Crystal & Space group & System & lab value & Functional & Remark & CBM depth below vacuum [eV] \\
\hline
(011̄) Fe₇O₈ surface & P1̄, no. 2 & terminated by Fe₄O₄ over Fe₃O₄, from the bulk band edges & - & r2SCAN+U & - & 3.08 \\
LaGaOSe2 & Pca21 & (100) surface, ending in half a plane of La2Se2 over Se, from the bulk band edges & - & r2SCAN & - & 2.84 \\
(110) LaAuSe₂ surface & Pbcm, no. 57 & terminated by 2 Se over LaSe, from the bulk band edges & - & r2SCAN+rVV10 & - & 3.91 \\
Cu2ZnGeTeS3 & Cm & (20-1) surface, ending in Cu2TeS over Ge, from the bulk band edges & - & HSE06 & - & 4.69 \\
(010) Cu₉O₂(PO₄)₄(OH)₂ surface & P1̄, no. 2 & terminated by O over CuO, from the bulk band edges & - & r2SCAN & - & 5.82 \\
Cu6Zn3Sn3Se4S8 & Cm & (20-1) surface, ending in Zn3Sn3S6 over Cu6Se4S2, from the bulk band edges & - & r2SCAN & - & 5.04 \\
(111) FeSi-type OsSi surface & - & terminated by half a layer of Os over 3 Si, from the bulk band edges & - & r2SCAN & - & 4.22 \\
(021) SmBr₃ surface & Cmcm, no. 63 & terminated by Br over Sm, from the bulk band edges & - & HSE06 & 4f levels left out & 3.98 \\
(111̄) KBiO₂ surface & C2/c, no. 15 & terminated by K over O, from the bulk band edges & - & r2SCAN & - & 1.47 \\
(031) AuV₂S₄ surface & Imm2, no. 44 & terminated by S over Au, S and V, from the bulk band edges & - & HSE06 & - & 5.14 \\
(001) monoclinic InSe surface & C2/m, no. 12 & terminated by Se over In, from the bulk band edges & InSe (layered, R3m): electron affinity = 4.45 eV (few layers) & r2SCAN+rVV10 & - & 4.24 \\
(010) GeSiS₃ surface & P2₁/c, no. 14 & terminated by S over Ge, from the bulk band edges & - & r2SCAN+rVV10 & - & 4.06 \\
(21̄2) NbS₂F₂ surface & P1̄, no. 2 & terminated by 2 F (out of SF₂) over S (out of Nb₂S₂), SF₂, Nb₂S (out of Nb₂S₂), S (out of SF₂) and SF₂, from the bulk band edges & - & HSE06 & - & 3.90 \\
(011̄1) Rb₂HfF₆ surface & P3̄m1, no. 164 & terminated by 2 F over F, from the bulk band edges & - & HSE06 & - & 0.93 \\
(110) double perovskite Ba₂LuSbO₆ surface & - & terminated by 2 O over Ba₂LuSbO₂, from the bulk band edges & - & r2SCAN & - & 1.82 \\
AgInTe2 & I-42d & (101) surface, ending in Te over In, Te and In, from the bulk band edges & - & HSE06 & - & 4.47 \\